First-principles data

When neutral V_N (site 8 of 8) in ordered In0.75Ga0.125Al0.125N (Pm) (32 atoms per supercell) is calculated with vdW-DF2 (remark: doubtful), the net spin moment of the cell is 0.006 μB and the largest spin moment on one atom is 0.001 μB.
When Al2 Ga1 La1 O6 (P-1) is calculated with WC (remark: doubtful: it includes the strain energy of another functional's geometry), the formation energy is -2.8 eV/atom.
We ran DFT (LDA) on the (010) surface of Rb2Li2PbO4 (C2/m) (6.9 Å film) and found that its calculated band gap is 0.8 eV.
We ran DFT-PBEsol on Na_Ta in Heusler TaCo2Al (substitution level 1/8) and found that its density of states within about 0.4 eV of the Fermi level is 0.551 states/eV per atom, its spin polarisation near the Fermi level is 17.61 %, its net spin moment of the cell is 11.71 μB and its largest spin moment on one atom is 0.821 μB.
When Zr substituting for Mo (site 2 of 2) in beta′-MoO3 (P21/c) (1 in 8) is calculated with DFT (r2SCAN), the lattice constant a is 7.425 Å, the lattice constant b is 7.752 Å, the lattice constant c is 10.79 Å, the mean distance from the doped site to its 4 nearest neighbours is 2.046 Å and the change in volume per atom is 5.150 %.
We ran MACE-MPA-0 (machine-learned potential) on a neutral Pb interstitial in Sc2PbZrO6 (R3) (30-atom cell, from the pure elements) and found that its formation energy is 5.3 eV.
When wurtzite CdSe is calculated with r²SCAN0, the volume is 29 Å³/atom. In the lab, it shows a volume of 28.05 Å³/atom (diffraction).
We ran hybrid DFT (HSE06) on Pt2Pd2Ni5 (C2/m) and found that its calculated band gap is 0.0 eV.